According to GGA-PBEsol, LiGd3Ag4 in Im-3m has a total magnetic moment per atom of 2.77 μB per atom.
According to GGA-PBEsol, half-Heusler HfNiSn (remark: doubtful: it includes the strain energy of another functional's geometry) has a ΔE_f of -0.69 eV atom⁻¹.
According to LDA, ordered Sn0.5Ge0.5Bi2Te4 in C2/m has a calculated direct band gap of 0.344 eV.
According to HSE03, Si3Ge2Sn (11-20) in P3m1 (film thickness: 4.0 Å, termination: H) has a calculated direct band gap of 2.580 eV.
At the LDA level, Nb incorporated on the Ti sublattice in TiN (1/16 substitution) shows a DOS near E_F (about ±0.4 eV) of 0.416 states/eV per atom.
According to PBE+D3(BJ), Cu2Al3 in C2/m has a DOS near E_F (about ±0.2 eV) of 0.308 states/eV per atom.
According to GGA-PBE, AgCuCl2 (11-20) in P3m1 (t_film = 3.9 Å) has a surface energy γ of 0.03 J/m2.
According to MACE-MPA-0+D3(BJ) (machine-learned potential), a neutral Mg antisite on the S site (site 4 of 6) in MgCd3Zn2S6 in P3m1 (relative to the pure elements, supercell of 36 atoms) has a defect formation energy of 4.95 eV.
According to PET-OMAD-S (machine-learned potential), InGa4P5 in Imm2 has a V/N of 21.1 Å³ per atom.
At the GGA-PBE level, the (11-20) surface of CaPbS2 in R-3m (8.1 Å film) (remark: doubtful: it includes the strain energy of another functional's geometry) shows a surface energy γ of 0.60 J/m2.
According to GGA-PBE, the neutral Nb vacancy (site 2 of 2) in TiNb2Mo2N5 in P3m1 (relative to the pure elements, supercell of 40 atoms) has a defect formation energy of 1.63 eV.
At the r2SCAN+D3(BJ) level, β-LiAsSe2 (010) (t_film = 5.4 Å) shows an electron affinity (EA) of 4.33 eV.
According to MACE-MPA-0 (machine-learned potential), the neutral F vacancy in cubic CaF2 (24-atom cell, Ca-rich growth conditions) has a defect formation energy of 0.47 eV.
According to LDA, trigonal BaSi2 (11-20) in P-3m1 (t_film = 12.2 Å) has a DOS near E_F (about ±0.2 eV) of 0.324 states/eV per atom.
At the HSE level, a sheet of Mo2S3Se in P21/m (2 layers) shows a calculated direct band gap of 2.022 eV.
At the PBE+D3 level, LaBO3 in Pnma (remark: doubtful: it includes the strain energy of another functional's geometry) shows a ΔE_f of -3.15 eV atom⁻¹.
At the WC level, zinc-blende CdSe in F-43m shows a bulk modulus K of 54 GPa. In the lab, CdSe (P63mc) shows a bulk modulus of 53.2 GPa (ultrasonics).
At the GGA-PBEsol level, ZrTi4N5 in I4/m (remark: without LO-TO splitting) shows an ω_max(Γ) of 637 cm⁻¹.
According to LDA, CaMoO4 in I41/a has a V/N of 12.2 Å³ per atom. Experimentally, it has a volume of 12.99 Å³/atom (298 K, diffraction).
At the rev-vdW-DF2 level, Zr incorporated on the Nb sublattice in Nb3Ir in Pm-3n (1/24 substitution) (remark: doubtful: it includes the strain energy of another functional's geometry) shows a substitution energy E_sub of -0.08 eV.
According to PBE0@PBE, a sheet of GaS in R-3m (2 layers) has an electron affinity (EA) of 3.24 eV.
According to HSE, ordered CdSe0.75Te0.25 in P3m1 has a calculated max. energy gap near E_F of 0.968 eV and a calculated electronic gap between occupied and empty levels of 0.968 eV.
At the GGA-PBEsol level, FeCoNi (11-20) in P3m1 (t_film = 3.7 Å) shows an average nearest-neighbor distance of 2.328 Å, a slab thickness between the outermost nuclei of 2.370 Å and a smallest interatomic separation of 2.205 Å.
At the GGA-PBEsol level, BaCu2O2 in I41/amd shows a ΔE_f of -1.37 eV atom⁻¹.